First-principles data

Experiment gives GaMn2V (Fm-3m) a volume of 14.15 Å³/atom (diffraction). Calculations on Heusler GaMn2V [Fm-3m] with vdW-DF-cx yield a volume of 11.9 Å^3/atom.

With r2SCAN, corrected for spin-orbit coupling, we obtain for rhombohedral CsO8Te3Y [R-3] an E_f of -1.81 eV per atom.

Experiment gives K2O9Si4 (P63/m) a volume of 12.00 Å³/atom (diffraction). Calculations on K2O9Si4 wadeite with r2SCAN+D4 yield a volume of 11.9 Å^3/atom.

In the lab, MnO4S (Cmcm) shows a formation enthalpy of -254.6 kcal/mol (298 K, evaluated from literature data). Calculations on alpha-MnO4S with rev-vdW-DF2 yield an E_f of -1.49 eV per atom.